Computed values

compound  symmetry  case  method  cell volume per atom [Å³ per atom]  measured
B1 Cr1  Pnma  -  LDA  8  B1 Cr1 (Cmcm): volume = 8.50 Å³/atom (diffraction)
ordered Al0.5In0.5GaO3  P-3m1  -  MACE-MPA-0 (machine-learned potential)  11  -
AuAg3O2  R-3m  at 7.5 GPa  PBEsol  16  -
Cs2 Cu1 F6 Sb1  P4/mmm  -  AM05  20  -